First-principles data

1. monoclinic BiLi2LaS4 [P2/m, #10]: PBEsol volume 21.5 Å³ per atom
2. hexagonal Co3Mn [P6_3/mmc, #194]: SevenNet-0 (machine-learned potential) (remark: doubtful: it relaxed to a cell whose proportions differ from the given one's by over 8%) volume 10.5 Å³ per atom
3. rhombohedral In2Au2C3 [R3m, #160]: PBEsol volume 16.4 Å³ per atom
4. monoclinic Al2Hf6PN [C2/m, #12]: PBEsol volume 17.8 Å³ per atom
5. orthorhombic Ga2Pt4ScMg [Amm2, #38]: r²SCAN volume 16.3 Å³ per atom
6. monoclinic TaNaI6 [C2/m, #12], ε_biax = -1% in the (010) plane: PET-MAD-S 1.6+D3(BJ) (machine-learned potential) volume 37.1 Å³ per atom
7. Cr4TiC5 [R-3m]: PET-OMat-S (machine-learned potential) volume 8.8 Å³ per atom
8. B19 PtTi: r²SCAN volume 15.5 Å³ per atom; vs measured: PtTi (Pm-3m): volume = 16.26 Å³/atom (diffraction)
9. rhombohedral Zn2CdMgO4 [R3m, #160], under uniaxial strain of +2% in the [0001] direction: MACE-MPA-0 (machine-learned potential) volume 13.5 Å³ per atom
10. triclinic Hg2Cd2Te3S [P1, #1], under uniaxial strain of -3% in the [001] direction: HSE06 volume 32.5 Å³ per atom
11. tetragonal BiLa4S7 [P-4m2, #115], under 3 GPa pressure: r²SCAN volume 23.3 Å³ per atom
12. CBrN [Pmmn], -0.8% biaxial strain in the (010) plane: rVV10 volume 21.2 Å³ per atom
13. rhombohedral ZrPbO3 [R-3c, #167]: PBEsol volume 14.0 Å³ per atom; vs measured: ZrPbO3 (Pbam): volume = 14.25 Å³/atom (300 K, diffraction)
14. tetragonal GaNb2 [I4/mmm, #139]: PET-OMAD-S (machine-learned potential) volume 16.8 Å³ per atom
15. triclinic C12H10Cl2HgN2O4 [P-1, #2], ε_biax = -4.5% in the (001) plane: HSE06+D3 volume 10.7 Å³ per atom; vs measured: unstrained C12H10Cl2HgN2O4 (P-1): volume = 11.63 Å³/atom (298 K, diffraction)
16. LiCuIn2Se4 [I-42m]: r²SCAN volume 25.3 Å³ per atom
17. PbBi3O7 [C2221]: r²SCAN volume 15.3 Å³ per atom
18. tetragonal GaZn2AuCa [I4mm, #107]: PBEsol+D3(BJ) volume 18.2 Å³ per atom
19. γ-AlTi [P4/mmm, #123]: PET-OMat-S (machine-learned potential) volume 16.2 Å³ per atom
20. orthorhombic NiTaB [Cmcm, #63], under 4 GPa pressure: MACE-MPA-0 (machine-learned potential) volume 11.0 Å³ per atom
21. tetragonal InRh2Ta2 [I4/mmm, #139]: r²SCAN volume 16.9 Å³ per atom
22. C14H16N2O6 [P-1], at 4 GPa: rVV10 (remark: doubtful: the cell isn't fully relaxed) volume 7.4 Å³ per atom; vs measured: C14H16N2O6 (P-1) at ambient pressure: volume = 9.51 Å³/atom (298 K, diffraction)
23. orthorhombic Al2AgCo6 [Fmmm, #69]: HSE06 (remark: doubtful: it relaxed to a cell whose proportions differ from the given one's by over 8%) volume 13.1 Å³ per atom
24. Sr3Bi2 [R-3c]: PBEsol volume 44.8 Å³ per atom